Simulation summary

Crystal	Space group	System	Method	Remark	Result	observed
Cu₄Si	#65	-	r2SCAN+SOC	-	density of states within about 0.2 eV of the Fermi level 0.335 states/eV per atom	-
ordered W₀.₅Mo₀.₅Pt	#123	on the lattice of WMoRh2	r2SCAN meta-GGA	-	resistivity times mean free path, ρλ (in the basal plane) 6.673 10⁻¹⁶ Ω m²	-
AlGe₂MgY	#156	-	HSE03	-	volume 21.8 Å³ per atom	-
Al₃BCr₈	#89	-	MACE-MPA-0 (machine-learned potential)	-	volume 12.3 Å³ per atom	-
Ba4CaTe5	R-3m	-	r2SCAN meta-GGA	-	formation energy -2.06 eV per atom	-
AuHfTi₂	#123	-	GGA-PBEsol	-	formation energy -0.24 eV per atom	-
MnHfCl6	R-3	-	HSE06 hybrid DFT	without LO-TO splitting	highest zone-center phonon frequency 344 cm⁻¹	-
IrLaNSi	#129	-	LAK	-	volume 16.9 Å³ per atom	-
Na₂S₂Se₂SiZn	#5	-	GGA-PBEsol	-	mean electron effective mass 0.24 electron masses	-
K2NaTaO8	I-42m	-	AM05	-	theoretical smallest direct gap 2.922 eV	-
BiO2	C2/c	-2.4% uniaxial strain along [100]	r2SCAN meta-GGA	-	volume 14.1 Å³ per atom	unstrained BiO2 (C2/c): volume 13.98 Å³/atom (diffraction)
GaLiTe₂	#166	-	GGA-PBEsol	-	resistivity at 300 K 141.3 μΩ cm	-
HgIn2Te3Se	Cm	-	GGA-PBEsol	-	volume 33.2 Å³ per atom	-
SnPb3S3Se	Cm	-	GGA-PBEsol	-	bulk modulus 58 GPa	-
CaF₆Ni	#148	+1.5% uniaxial strain along [1-100]	PET-MAD-S 1.6+D3(BJ) (machine-learned potential)	-	energy relative to the unstrained cell 0.191 meV/atom; uniaxial stress, positive in tension 0.340 GPa	-
Cd₃SeTe₂	#8	-	SCAN+rVV10	doubtful: it includes the strain energy of another functional's geometry	energy of mixing from CdSe and CdTe in the R3m structure 12.99 meV/atom	-
PPdSr	#194	-	vdW-DF3-opt2	-	volume 21.8 Å³ per atom	-
Ru7Al	Fmm2	-	GGA-PBEsol	-	resistivity at 300 K 32.8 μΩ cm	-
Cd₃MgS₃Se	#6	-	DFT-LDA	-	mean electron effective mass 0.14 electron masses	-
LaOSn	#129	-	r2SCAN meta-GGA	doubtful	resistivity from phonons at 300 K (in the basal plane) 43.42 μΩ cm; resistivity from phonons at 300 K (along c) 265.5 μΩ cm; electron-phonon coupling constant λ 0.789; electrons' mean free path at 300 K 5.044 nm	-
KInTe2	I-4m2	-	TPSSh	-	theoretical band gap 1.24 eV	-
AlCo₂Si₂	#164	-	rSCAN	doubtful: it includes the strain energy of another functional's geometry	formation energy -0.47 eV per atom	-
RbCdAlBr6	P312	-	DFT-LDA	-	mean electron effective mass 0.36 electron masses	-
Cd₃Hg₂S₈Zn₃	#156	at 4.5 GPa	GGA-PBEsol	-	volume 21.4 Å³ per atom	-